Simulation summary

When a sheet of NbSe2Br2 [P-1] (1 layer) is calculated with PET-OMat-S+D3(BJ) (machine-learned potential), the cleavage energy is 0.3 J/m².
We ran LDA on γ-CuBr(110) surface (6.1 Å film) and found that its electron affinity is 4.1 eV.
When ordered TiSe1.5Te0.5 [P3m1] is calculated with r2SCAN+rVV10 (remark: doubtful: it includes the strain energy of another functional's geometry), the energy of formation is -1.0 eV per atom.
We ran r2SCAN on HfTa2NbC4 [P-1] and found that its density of states within about 0.4 eV of the Fermi level is 0.294 states/eV per atom.
When β-Ge3N4(0001) surface (4.6 Å film) is calculated with PBEsol, the ionization potential is 6.1 eV.
When Cs2CdS2O6 [R-3m] is calculated with PBEsol, the bulk modulus is 36 GPa.
We ran rSCAN on dhcp Al(0001) surface (4.6 Å film) and found that its surface energy is 0.8 J/m². Experimentally, Al (Fm-3m) has a mean surface energy of 1.14 J/m² (at 23-32% of melting temperature, possibly oxidized surface, void annealing).
When the (10-10) surface of InGaAl2O6 [P-3m1] (5.5 Å film) is calculated with PBEsol, the electron affinity is 4.6 eV.
We ran PBEsol on WTiC2(11-20) surface [P-6m2] (7.2 Å film) and found that its surface energy is 2.5 J/m².
When alpha-Ti2O3 is calculated with PBEsol, the energy of formation is -3.0 eV per atom. Measurements on it find a formation enthalpy of -1520 kJ/mol, or -3.151 eV/atom (298 K).
We ran vdW-DF2 on Cu2Sb-type MnAlGe(100) surface (5.8 Å film) (remark: doubtful: it includes the strain energy of another functional's geometry) and found that its surface energy is 1.0 J/m².
When RhTaO4 [I41md] is calculated with SevenNet-l3i5+D3(BJ) (machine-learned potential), the energy of formation is -1.9 eV per atom.
We ran PBE on ordered Hf0.6Zr0.4C [R-3m] and found that its bulk modulus is 233 GPa.
We ran PBEsol on the V_O^× defect (next to 1 Nb, 1 Ti and 1 W) in NbWTi2O8 [Cmmm] (24-atom cell) and found that its mean outward shift of the defect site's first shell of neighbours is -0.091 Å and its largest shift of a host atom is 0.191 Å.
We ran GLLB-SC on a sheet of SnO2 [P63mc] (2 layers) and found that its mean electron mass is 0.35 electron masses.
When the V_N^× defect (next to 6 Sc) in ordered Sc0.75In0.25N [P4/mmm] (32-atom cell) is calculated with vdW-DF (remark: doubtful), the net spin moment of the cell is 0.371 μB and the largest spin moment on one atom is 0.052 μB.
When TiTaNb2C4(110) surface [P4mm] (11.1 Å film) is calculated with PBEsol, the surface energy is 1.8 J/m².
When AgCu [P4/nmm] is calculated with PET-OMat-S (machine-learned potential), the energy of formation is 0.1 eV per atom.
We ran PBE on TaWN2(11-20) surface [P-6m2] (7.3 Å film) and found that its work function is 4.5 eV.
We ran PET-OMat-S (machine-learned potential) on Al3Cu [Pm-3m] and found that its volume is 15 Å³ per atom.
When KCO2 [Pbam] is calculated with MACE-MPA-0 (machine-learned potential), the energy of formation is -1.7 eV per atom. As measured, it has a formation enthalpy of -1347 kJ/mol for K2C2O4 (powder, 298.15 K, solution calorimetry).
When the Ti_Nb defect (site 2 of 3) in TaNb5N6 [P-6m2] (20% Ti) is calculated with WC, the density of states within about 0.4 eV of the Fermi level is 0.316 states/eV per atom.
When the F_O defect in rutile-type IrO2 (1 in 16) is calculated with PBE, the substitution energy is 0.4 eV.
When a neutral Ga vacancy (site 3 of 3) in a sheet of AlGa5Se6 (36-atom cell) is calculated with PBE (remark: doubtful), the electron affinity is 5.7 eV.
When MgGeO3(100) surface [C2/m] (21.3 Å film) is calculated with PBEsol, the mean distance to the nearest neighbour is 1.874 Å, the distance between the film's outermost nuclei is 20.23 Å and the shortest distance between two atoms is 1.756 Å.
When ordered GaAs0.25P0.75 [P-43m] is calculated with LDA, the bulk modulus is 86 GPa.
We ran PBE on Cd6S3Te2Se [P31m] and found that its bulk modulus is 44 GPa.
When a freestanding sheet of CdCl2 is calculated with LDA, the calculated widest gap near the Fermi level is 4.003 eV and the calculated gap between filled and empty levels is 4.003 eV.
We ran r2SCAN on LaNi2P2(100) surface [I4/mmm] (4.0 Å film) and found that its mean distance to the nearest neighbour is 2.323 Å, its distance between the film's outermost nuclei is 2.000 Å and its shortest distance between two atoms is 2.215 Å.
We ran r2SCAN on the Cr_Fe defect in Co4Al3Fe [Im-3m] (1 in 4) and found that its density of states within about 0.4 eV of the Fermi level is 0.396 states/eV per atom, its spin polarisation near the Fermi level is 48.23 %, its net spin moment of the cell is 18.04 μB and its largest spin moment on one atom is 2.885 μB.
We ran PW91 on CaIn2 [P63/mmc] and found that its density of states within about 0.4 eV of the Fermi level is 0.178 states/eV per atom.
We ran PBEsol on a film with its surfaces parallel to the (100) planes of TaPO5 (about 10 Å thick (on the ordered crystal's own axes), with Se for the outermost O) and found that its ionization potential is 5.5 eV.